First-principles data

monoclinic ordered CuBS0.5Se1.5 in C2, 42% unlike-species pairs, C2 ordering
functional: MACE-MPA-0+D3(BJ) (machine-learned potential)
formation energy: -0.19 eV per atom

rhombohedral NaCl in R3m, biaxially strained by +1.5% in the (11-20) plane
functional: PET-OMat-S+D3(BJ) (machine-learned potential)
mean in-plane stress, positive in tension: 0.133 GPa

pyrochlore Bi2Sn2O7, uniaxially strained by -1% along [110]
functional: DFT-HSE06
onset of strong absorption (10 per μm): 4.738 eV
reflectance at 589 nm: 15.28 %
refractive index at 589 nm: 2.283
extinction coefficient at 589 nm: 0.000
refractive index at 193 nm: 2.765
extinction coefficient at 193 nm: 1.409

Ta4Al2CN in P312
functional: DFT-PBEsol
density of states within about 0.4 eV of the Fermi level: 0.377 states/eV per atom
energy relative to the P-3m1 order: 1.714 meV/atom

orthorhombic ordered Al0.5In0.5 in Pmma
functional: DFT-PBEsol
volume: 21.3 Å³ per atom

orthorhombic Hf3NiP in Cmcm
functional: DFT-PBEsol
density of states within about 0.2 eV of the Fermi level: 0.500 states/eV per atom
shear modulus (Hill average): 60.70 GPa
Young's modulus (Hill average): 159.5 GPa
Poisson's ratio (Hill average): 0.314
longitudinal speed of sound in a polycrystal: 4.414 km/s
transverse speed of sound in a polycrystal: 2.299 km/s

Mg2HfBiO6 in R3, +2.4% biaxial strain in the (0001) plane
functional: rSCAN
density of states within about 0.2 eV of the Fermi level: 0.487 states/eV per atom

Ga4NP3 in P3m1
functional: DFT (LDA)
theoretical band gap: 0.00 eV

Sc2TeS in P4/mmm, on the lattice of Sc2TeSe
functional: PET-OMAD-S (machine-learned potential)
shear modulus (Hill average): 37.75 GPa
Young's modulus (Hill average): 95.70 GPa
elastic constant C11: 116.8 GPa
elastic constant C12: 69.52 GPa
elastic constant C13: 18.92 GPa
elastic constant C33: 169.7 GPa

trigonal Hf4VS8Te2 in P3m1
functional: MVS
theoretical band gap: 0.00 eV

monoclinic Lu6Te2S in C2/m
functional: DFT-PBEsol
formation energy: -0.83 eV per atom

hexagonal CaAgBi in P63mc, at a pressure of 2 GPa
functional: PET-OMat-S (machine-learned potential)
volume: 26.3 Å³ per atom

orthorhombic Ca2Ti2O5 in Pmmm
functional: MACE-MPA-0 (machine-learned potential)
volume: 12.9 Å³ per atom

orthorhombic YPd in Pnma
functional: PET-OMat-S (machine-learned potential)
bulk modulus: 82 GPa

rhombohedral Ca2AuO2Cl in R-3m, biaxially strained by -2% in the (0001) plane
functional: MACE-MPA-0+D3(BJ) (machine-learned potential)
volume: 18.4 Å³ per atom

hexagonal SrAl2P2 in P63/mmc
functional: DFT-r2SCAN
bulk modulus: 70 GPa

tetragonal Ag8Pb in I4/mmm
functional: DFT-HSE06
volume: 18.9 Å³ per atom

orthorhombic NiAg in Pmma
functional: DFT-r2SCAN
magnetic moment: 0.26 μB per atom

HgSnBi2 in Pm-3m
functional: PET-OMat-S (machine-learned potential)
bulk modulus: 32 GPa

cubic Bi12HfO20 in I23, biaxially strained by +3.6% in the (001) plane
functional: TPSS
theoretical smallest direct gap: 2.807 eV

monoclinic HgMoO4 in P2/c
functional: DFT-PBEsol
hole mass (harmonic mean over directions): 0.977 m_e
median energy of the optical transitions: 4.515 eV

trigonal Sc6AsN5 in P31m, biaxially strained by +0.5% in the (0001) plane
functional: DD-r2SCANH
theoretical smallest direct gap: 3.006 eV

monoclinic FeCoPd4Mn10 in C2/m
functional: DFT-PBEsol
remark: doubtful
density of states within about 0.4 eV of the Fermi level: 1.274 states/eV per atom
spin polarisation near the Fermi level: 13.05 %
largest spin moment on one atom: 1.854 μB

AlB2-type CrB2, (0001) biaxial strain, ε∥ = +2%, ε⊥ = 0
functional: DFT (LDA)
density of states within about 0.2 eV of the Fermi level: 0.940 states/eV per atom
mean Fermi velocity: 2.683 10⁵ m/s
largest spin moment on one atom: 0.000 μB
expt.: unstrained CrB2 (hexagonal C32 (AlB2-type), P6/mmm): ordered moment 0.5 μB (single crystal, for Cr, neutron scattering)

tetragonal Ag2PbSiO4 in I-4, at a pressure of 16 GPa
functional: DFT-HSE06
volume: 12.8 Å³ per atom

orthorhombic Ag5Zn3 in Amm2
functional: DFT-r2SCAN
volume: 16.1 Å³ per atom

Cu3AgGa2Al2Te8 in C2, +1.6% biaxial strain in the (001) plane
functional: DFT-PBEsol
volume: 28.1 Å³ per atom

tetragonal Co4RhAl5 in P4/mmm
functional: optB88-vdW
remark: doubtful
density of states within about 0.2 eV of the Fermi level: 0.459 states/eV per atom

tetragonal Mo4VN4 in I4/m
functional: AM05
density of states within about 0.2 eV of the Fermi level: 0.443 states/eV per atom

tetragonal Ta3Bi4 in I4/mmm
functional: DFT-HSE06
theoretical band gap: 0.00 eV

La4Bi3Te in P2/c, -0.5% biaxial strain in the (100) plane
functional: DFT-r2SCAN
volume: 36.1 Å³ per atom

tetragonal UAuP2 in I4/mmm
functional: DFT-r2SCAN
remark: doubtful
largest spin moment on one atom: 1.475 μB